Computed values

When Mg₂SbN₃ (space group Cc) is calculated with HSE06, the computed bandgap is 2.5 eV.

We ran HSE06 on Cs2HgPb (space group Cmcm) and found that its computed bandgap is 0.6 eV.

We ran PBE on MnS₂ (manganese disulfide) (space group P2₁/m) and found that its computed bandgap is 0.0 eV. As measured, MnS2 (Pa-3) has a band gap of 2.0 eV (approximate value quoted from Zhou et al.).

When Ra2CeO4 (space group I4/mmm) is calculated with HSE06, the computed bandgap is 4.2 eV.

When ZrIrBe (space group P-62m) is calculated with r2SCAN, the computed bandgap is 0.0 eV.

When CsCl-type CoBe (nonmagnetic calculation) is calculated with r2SCAN, the computed bandgap is 0.0 eV.

We ran HSE06 on Cs₂Bi₂Ga₂O₇ (space group P-3m1) and found that its computed bandgap is 4.6 eV.

We ran r2SCAN on FeMoO4 (space group C2/m) and found that its computed bandgap is 0.5 eV.

We ran G0W0 with spin-orbit coupling on BiTeI (bismuth telluride iodide) (space group P3m1) and found that its computed bandgap is 0.7 eV. In the lab, it shows a band gap of 0.36 eV (trigonal polar layered, optical spectroscopy).

We ran HSE06 on MgAlPTe (space group P3m1) and found that its computed bandgap is 1.7 eV.

When Rb2ZnI4 (space group P21/m) is calculated with HSE06, the computed bandgap is 4.2 eV.

We ran HSE06 on Cs₂PbTa₂O₇ (space group Imm2) and found that its computed bandgap is 4.1 eV.

We ran r2SCAN+U on Rb₂CoPdF₆ (space group P4/mmm) and found that its computed bandgap is 1.9 eV.

When Ca₃YSb₃ (space group C2) is calculated with HSE06, the computed bandgap is 0.9 eV.

When AsSCl (space group Pnma) is calculated with HSE06, the computed bandgap is 2.3 eV.

When LiMn₂F₆ (space group C2/c) is calculated with r2SCAN, the computed bandgap is 0.5 eV.